First-principles data

Compound, Space group, Theory, Cell volume per atom [Å³ per atom], measured
rhombohedral Pb2TeSe, "R-3m, #166", r2SCAN, 32.1, -
orthorhombic CaLiAs, "Pnma, #62", HSE06, 20.5, -
monoclinic AgIBr4, "C2/c, #15", HSE06, 40.4, -
triclinic Cr2ZnF12, "P-1, #2", r2SCAN+rVV10, 11.7, -
monoclinic Be2MgSe3, "Cc, #9", r2SCAN, 19.9, -
B2 AlIr, "Pm-3m, #221", r2SCAN, 13.4, -
rock-salt MnO, -, r2SCAN+U, 10.9, volume = 10.96 Å³/atom (diffraction)
β-brass (ZnCu), "Pm-3m, #221", r2SCAN, 12.4, volume = 12.77 Å³/atom (diffraction)
Hf15SiO32, P1, r2SCAN+rVV10, 11.3, -
tetragonal BeSO4, "I-4, #82", r2SCAN, 11.6, volume = 11.59 Å³/atom (diffraction)
BiInS2, P21/m, r2SCAN+rVV10, 25.8, -
FePd4Pt5, Cmmm, r2SCAN, 14.9, -
La3GdO, P4/mmm, r2SCAN, 27.6, -
LiCuO, I4/mmm, r2SCANh, 11.2, volume = 11.50 Å³/atom (diffraction)
LuPdGe, P-62m, r2SCAN, 18.3, -
orthorhombic MnPbSrS4, "Fdd2, #43", r2SCAN+rVV10, 25.4, -
cubic Fe2O3, "Ia-3, #206", r2SCAN+U, 10.4, Fe2O3 (R-3c): volume = 10.06 Å³/atom (diffraction)
BaSn3S4, R-3m, r2SCAN+rVV10, 26.4, -
monoclinic AlBaBO4, "Cm, #8", r2SCAN+rVV10, 13.4, -
cubic FeLiRb2F6, "Fm-3m, #225", r2SCAN+U, 13.8, FeLiRb2F6 (R-3m): volume = 14.37 Å³/atom (diffraction)
orthorhombic Sn2Co3, "Pnma, #62", r2SCAN, 15.3, -
hexagonal Zn4RhGd, "P-6m2, #187", r2SCAN+rVV10, 16.5, -
defect chalcopyrite In2CdTe4, -, HSE06+D3, 33.5, volume = 34.10 Å³/atom (diffraction)
AlVO4-type AlPO4, "P-1, #2", r2SCAN, 10.2, "AlPO4 (P3221): volume = 12.88 Å³/atom (298 K, diffraction)"
trigonal GaCrTi3Ge3, "P-31m, #162", r2SCAN, 15.5, -
orthorhombic Cr2V3B6, "Cmmm, #65", r2SCAN, 8.3, -
monoclinic Ca2TeO5, "C2/c, #15", r2SCAN, 13.3, -
BaCeAu4Ge4, P4mm, r2SCAN, 21.7, -
orthorhombic MnBa2Te3, "Pnma, #62", r2SCANh, 37.3, volume = 36.36 Å³/atom (diffraction)
cubic Ti8CN7, "Fm-3m, #225", r2SCAN, 9.6, -
trigonal SnTl2F6, "P-3m1, #164", r2SCAN+rVV10, 16.3, -
monoclinic VNiO4, "C2/m, #12", r2SCAN, 10.9, -